{"compound": "triclinic Ag2NbO3", "space_group": "#2", "method": "r²SCAN", "formation energy from the elements [eV atom⁻¹]": -1.73}
{"compound": "tetragonal ZrGe2N4", "space_group": "#91", "method": "r²SCAN", "formation energy from the elements [eV atom⁻¹]": -0.46}
{"compound": "(211)-oriented cubic Mn2CuAl surface", "space_group": "#225", "method": "r²SCAN", "specific surface energy [J m⁻²]": 1.70}
{"compound": "monoclinic BaCuZnF7", "space_group": "#14", "method": "r²SCAN", "formation energy from the elements [eV atom⁻¹]": -2.77}
{"compound": "hexagonal MgS", "space_group": "#194", "method": "r2SCAN+rVV10", "volume per atom [Å^3/atom]": 20.9, "measured": "MgS (Fm-3m): volume 17.61 Å³/atom (diffraction)"}
{"compound": "Ba2Au", "space_group": "P4/mmm", "method": "r²SCAN", "total magnetic moment per atom [μB/atom]": 0.00}
{"compound": "tetragonal K2Na2Li2Co2O5", "space_group": "#136", "method": "r2SCAN+U", "total magnetic moment per atom [μB/atom]": 0.00}
{"compound": "rhombohedral CrRhSn2", "space_group": "#166", "method": "r²SCAN", "highest magnetic moment on any atom [μ_B]": 3.04, "magnetisation μ_0M [T]": 0.00, "abs(P(E_F)) [%]": 0.00}
{"compound": "MnV11N6H2", "space_group": "Pm", "method": "r2SCAN+DMFT at 600 K", "share of the density of states projected onto magnetic ions at the poorer gap edge in dynamical mean-field theory (0 if there is no gap or a wide band sets it) [%]": 0.00}
{"compound": "monoclinic Cm2ZrO5", "space_group": "#15", "method": "r²SCAN", "elastic shear modulus [GPa]": 61, "modulus of elasticity [GPa]": 161}
{"compound": "rhombohedral Cd2NiO2(OH)2", "space_group": "#166", "method": "r²SCAN", "formation energy from the elements [eV atom⁻¹]": -1.10}
{"compound": "monoclinic SrFeAsO", "space_group": "#11", "method": "r²SCAN", "volume per atom [Å^3/atom]": 17.7}
{"compound": "monoclinic ScSiO3", "space_group": "#15", "method": "r²SCAN", "calculated density [g/cc]": 3.42, "formation energy with respect to competing phases [meV/atom]": 170, "E_coh [eV atom⁻¹]": 6.59}
{"compound": "rhombohedral Li2MnNb2O5", "space_group": "#160", "method": "r2SCAN+U, by a search for non-collinear orders", "total magnetization from a noncollinear calculation [μB per formula unit]": 0.00}
{"compound": "orthorhombic TiFeSi", "space_group": "#62", "system": "j: 0.7, double counting: fixed, bands: pbesol, kelvin: 600", "method": "PBEsol+DMFT at 600 K with J = 0.7 eV and a fixed double counting, paramagnetic", "calculated paramagnetic-phase band gap from dynamical mean-field theory [eV]": 0.0, "m*/m_band (DMFT)": 1.90, "Sommerfeld parameter γ per f.u. in dynamical mean-field theory (DMFT) [mJ/(mol K²)]": 23.7, "maximum persistent local magnetic moment along one axis in the paramagnetic state (DMFT) [μ_B]": 0.90, "highest DMFT-calculated instantaneous local moment along the quantization axis [μ_B]": 1.87}
{"compound": "monoclinic FeInIrS5", "space_group": "#12", "method": "r2SCAN+rVV10", "volume per atom [Å^3/atom]": 19.4}